Compound; Space group; System; experiment; Theory; Remark; Result
ordered Sn0.5Si0.5C; P63mc; (10-10) facet, 8.7 Å film; -; DFT (PBE); -; work function 4.83 eV
C1 Hf1 N2 Ti2; Imm2; -; -; r2SCAN meta-GGA; -; formation energy -1.66 eV/atom
S6 Ta1 Te2 W3; P3m1; Sb incorporated on the Te sublattice (Sb_Te) (9-fold site), 1 in 6; -; DFT (PBEsol); -; density of states within about 0.4 eV of the Fermi level 0.197 states/eV per atom
CsRbLiInCl6; F-43m; -; -; DFT (PBEsol); -; elastic Debye temperature 217.3 K
CoCrFeO4; Imma; -; -; SevenNet-0 (machine-learned potential); not the ground state; energy of mixing from CoFe2O4 and CoCr2O4 in the Fd-3m structure 7.686 meV/atom
CuAu-ordered Ga2SbAs; P-4m2; -; -; r2SCAN+D4; -; highest zone-centre vibration of the computed cell 248.7 cm⁻¹
barium zirconium titanium oxide (Ba2ZrTiO6); Fm-3m; -; Ba2ZrTiO6 (alloy, Pm-3m): band gap = 3.3 eV (diffuse reflectance); DFT-LDA; -; theoretical band gap 2.36 eV
A15 Nb3Al; Pm-3n; Sn substituting for Al, 1 in 8; -; LAK; -; density of states within about 0.4 eV of the Fermi level 1.145 states/eV per atom
GaAlO3; R-3; (0001) surface, 4.5 Å film; GaAlO3 (alloy, R-3c): band gap = 6.45 eV (film, XPS energy-loss onset); HSE06@PBE; -; theoretical band gap 4.39 eV
LiCuH2; I-42d; -; -; HSE06 hybrid DFT; -; theoretical band gap 3.01 eV
Na2Mg2SbAs; Pmma; (110) surface, 6.7 Å film; -; DFT-LDA; -; electron affinity 3.91 eV
S2 Se4 Sn3; Cm; 2D form, 1 layer; -; r2SCAN+D3(BJ); doubtful: it includes the strain energy of another functional's geometry; formation energy -0.42 eV/atom
NaNCO; R3m; (11-20) surface, 3.5 Å film; -; HSE06@PBE; -; theoretical smallest direct gap 6.351 eV
ordered Al0.75Ga0.25P; P-43m; -; -; PBEsol+D3(BJ); -; formation energy -0.46 eV/atom
AuCd intermetallic; -; (11-20)-oriented slab, about 8 Å thick, with Li for the outermost Cd; -; DFT (PBE); doubtful; density of states within about 0.2 eV of the Fermi level 0.352 states/eV per atom
Br2 C1 O3 Pb2; P4/mbm; Se incorporated on the Br sublattice (Se_Br) (13-fold site), 1 in 8; -; MACE-MPA-0 (machine-learned potential); -; substitution energy 1.69 eV
CuAuSn intermetallic; I4/mmm; -; -; DFT-LDA; -; density of states within about 0.2 eV of the Fermi level 0.313 states/eV per atom
AuCu2Sn intermetallic; Ama2; -; -; SevenNet-l3i5 (machine-learned potential); doubtful: it relaxed to a cell whose proportions differ from the given one's by over 8%; lowest optical phonon at the zone centre (negative if imaginary) 15.71 cm⁻¹
strontium magnesium oxide (SrMgO2); Pnma; (001) facet, 17.1 Å film; -; DFT (PBE); -; theoretical band gap 2.71 eV
vanadium molybdenum oxide (V2MoO8); -; 2D form; -; HSE06 hybrid DFT; doubtful; electron affinity 6.88 eV
MnWO4; P2/c; (001) surface, 10.0 Å film; -; DFT (PBEsol); -; largest spin moment on one atom 4.353 μB
Ti2TaPd3Si3; Amm2; -; -; LAK; doubtful: it includes the strain energy of another functional's geometry; formation energy -0.62 eV/atom
MnP-type nickel monosilicide; Pnma; (001) facet, 8.5 Å film; -; SevenNet-l3i5 (machine-learned potential); -; surface energy 1.65 J/m2
Ge1 Si1 Ti1 Zr1; P21/m; (010) facet, 7.4 Å film; -; DFT (PBE); doubtful: it includes the strain energy of another functional's geometry; surface energy 1.61 J/m2